Calculated properties

Compound, Space group, Case, Functional, Remark, Cell volume per atom [A^3/atom], experiment
Cu1 Nb4 Rh1, #65, -, DFT-LDA, -, 16, -
Al5 Cu1, #164, -, DFT (PBEsol), -, 15, -
C40 tungsten disilicide, -, uniaxially strained by +1% along [0001], SCAN, -, 13, unstrained WSi2 (I4/mmm): volume = 13.48 Å³/atom (diffraction)
hexachlorobenzene, #14, under biaxial strain of +0.5% in the (100) plane, HSE06+D3, -, 20, -
Ce2 Cl5 O2, #65, -, r²SCAN+D3(BJ)-ATM, -, 27, -
Ca2 Co2 N3, #12, P = 20 GPa, DFT (PBEsol), -, 11, -
perovskite potassium nickel trifluoride, #221, under biaxial strain of +0.75% in the (001) plane, DFT (r2SCAN), -, 13, -
Ga2 Mg1 Mn1 Ru4, #123, P = 7.5 GPa, r²SCAN+rVV10, -, 13, -
ZrTaSTe3, P3m1, -, HSE06+D3(BJ), -, 24, -
MgTaBi, P4/nmm, -, SG4, -, 22, -
Ba1 Sr2 Te4 Zn1, #10, -, DFT (PBEsol), -, 35, -
Nb1 Sn2, #70, -, SevenNet-0 (machine-learned potential), -, 23, volume = 22.19 Å³/atom (diffraction)
InB4Sb5, Imm2, -, DFT (PBEsol), -, 20, -
Mo1 Re1 S2 Te2, #44, under biaxial strain of -1.6% in the (001) plane, DFT (PBEsol), -, 21, -
Br2 Cl4 K2 Te1, #139, -, DFT (PBEsol), -, 30, -
CaCoSb2, P4/nmm, at 6 GPa, BEEF-vdW, -, 22, -
Ca1 Cd4 Sr5, #123, -, SevenNet-0 (machine-learned potential), -, 37, -
Ba3Sr2CaPd3Ag3, C2, -1% biaxial strain in the (100) plane, DFT (r2SCAN), -, 30, -
Nb4 Ti1, #12, uniaxially strained by -1.6% along [100], r²SCAN+rVV10, -, 18, -
S4 Sc1 Y3, #221, -, DFT (r2SCAN), -, 20, -
Al2 B2 Cr3, #65, under biaxial strain of -1% in the (001) plane, PET-OMat-S (machine-learned potential), not the ground state, 11, -
Ge2 Hf1 Ni2 Si2 Zr3, #8, P = 2.5 GPa, DFT (r2SCAN), -, 16, -
Cu1 Sb3 Zr2, #115, -, DFT (PBEsol), -, 21, volume = 22.51 Å³/atom (diffraction)
Cd1 Hg1 Se1 Te1, #25, under biaxial strain of +2% in the (010) plane, DFT (PBEsol), -, 32, -
As2 Cu1 Ga1 Se6, #163, -, r²SCAN+D3(BJ), -, 23, -
Fe4 O13 Sb5, #2, -, DFT (PBEsol), not the ground state, 14, -
TiNiC2, P4/nmm, -, DFT (r2SCAN), -, 9, -
Lu2 S1 Se2, #71, uniaxially strained by -1% along [001], DFT (r2SCAN), -, 26, -
Cr1 Ni1 P1 Pt4, #123, -, PET-OMat-S (machine-learned potential), -, 15, -
Al5 Ir1 Ti4, #123, -, r²SCAN+SOC, -, 16, -
Zn2STe, R3m, -, DFT (PBEsol), -, 23, -
P2 S1 Te2, #166, -, HSE06+D3, -, 23, -